We ran GGA-PBEsol on palladium diselenide (PdSe2) (Pa-3) (under an applied pressure of 8 GPa) and found that its volume per atom is 18 Å³/atom. Experimentally, PdSe2 (Pbca) at ambient pressure has a volume of 21.20 Å³/atom (diffraction).